Simulation summary

compound & symmetry & case & theory & computed band gap [eV] & lab value \\
\hline
Br3F & Cmc21, No. 36 & - & DFT (LDA) & 0.72 & - \\
SnS2 & R-3m, No. 166 & (0001) in-plane biaxial strain of +0.8% & N12-SX & 2.25 & unstrained SnS2 (CdI2 type, P-3m1): band gap 2.21 eV (single crystal, 300 K, indirect, allowed transitions, optical absorption) \\
SrAgI2Br & C2, No. 5 & at the lattice parameters of BaAgI2Br & DFT-PBEsol & 2.33 & - \\
CaTa2O6 & C2/m, No. 12 & - & GW (G0W0 from r2SCAN) & 6.37 & CaTa2O6 (phase not stated): band gap 4.0 eV \\
SrMgNI & P-3m1, No. 164 & - & MS2 & 1.24 & - \\
La2Pt4ZnAg3 & C222 & - & r2SCAN+SOC & 0.00 & - \\
HfGeS2 & R-3m, No. 166 & - & HISS & 0.00 & - \\
MnFeAl3 & Cmcm, No. 63 & - & DFT-PBEsol & 0.00 & - \\
Li2MgHgF6 & R3 & +3% uniaxial strain along [0001], other dimensions held & DFT-HSE06 & 5.01 & - \\
Co4GaAlSn2 & Pmmm & - & BLYP & 0.00 & - \\
LaSeF & Cmcm, No. 63 & - & DD-RSH-CAM & 4.36 & LaSeF (P4/nmm): band gap 2.3 eV (powder, diffuse reflectance) \\
TeCl3 & Cm, No. 8 & - & HISS+SOC & 3.84 & - \\
HfTi3C2N2 & Pmmm, No. 47 & - & LDA (VWN) & 0.00 & - \\
InGa3AlP5 & Imm2 & - & optB88-vdW & 1.35 & - \\
chalcopyrite MgSiN2 & - & (001) in-plane biaxial strain of +2% & DFT-HSE06 & 4.85 & unstrained MgSiN2 (Pna21): band gap 5.6 eV (X-ray emission and absorption) \\
rhombohedral PbZrO3 & R3c, No. 161 & - & DFT-HSE06 & 4.07 & - \\